formula	space group	functional	result	experiment
K₂Si₂O₅ (dipotassium disilicate)	Cccm	HSE06	calculated E_g^dir 6.05 eV	-
K₂ZnSiO₄	I-4	r2SCANh	calculated E_g^dir 5.54 eV; mass density 3.42 g/cm³; energy above the lowest-energy combination of other phases -26 meV atom⁻¹	-
Tl₂HgSnSe₄	I-42m	r²SCAN	calculated E_g^dir 1.08 eV	band gap 1.26 eV
Cu2GaBS4	I-42m	r²SCAN	calculated E_g^dir 1.03 eV	-
Ca3Mg3Sb4	P63mc	HSE06	calculated E_g^dir 1.59 eV	-
vacancy-ordered double perovskite rubidium hexachlorotitanate(IV)	-	HSE06	calculated E_g^dir 3.47 eV	-
PdCl₂ (palladous chloride)	C2/m	HSE06	calculated E_g^dir 2.68 eV	-
N2S5O4I4	C2	r2SCAN+D3	calculated E_g^dir 1.17 eV	-
TlFeMo₂O₈	P-3m1	r2SCAN+U	calculated E_g^dir 2.87 eV	-
antiperovskite Sr₃SbN	Pm-3m	HSE06	calculated E_g^dir 0.95 eV	band gap 1.15 eV (powder, diffuse reflectance)
orthorhombic BiSbSe3	Pnma	HSE06	calculated E_g^dir 1.42 eV	-
Sr₂LuO₂(BO₃)	Pm	HSE06	calculated E_g^dir 5.10 eV; mass density 5.63 g/cm³; energy above the lowest-energy combination of other phases 125 meV atom⁻¹	-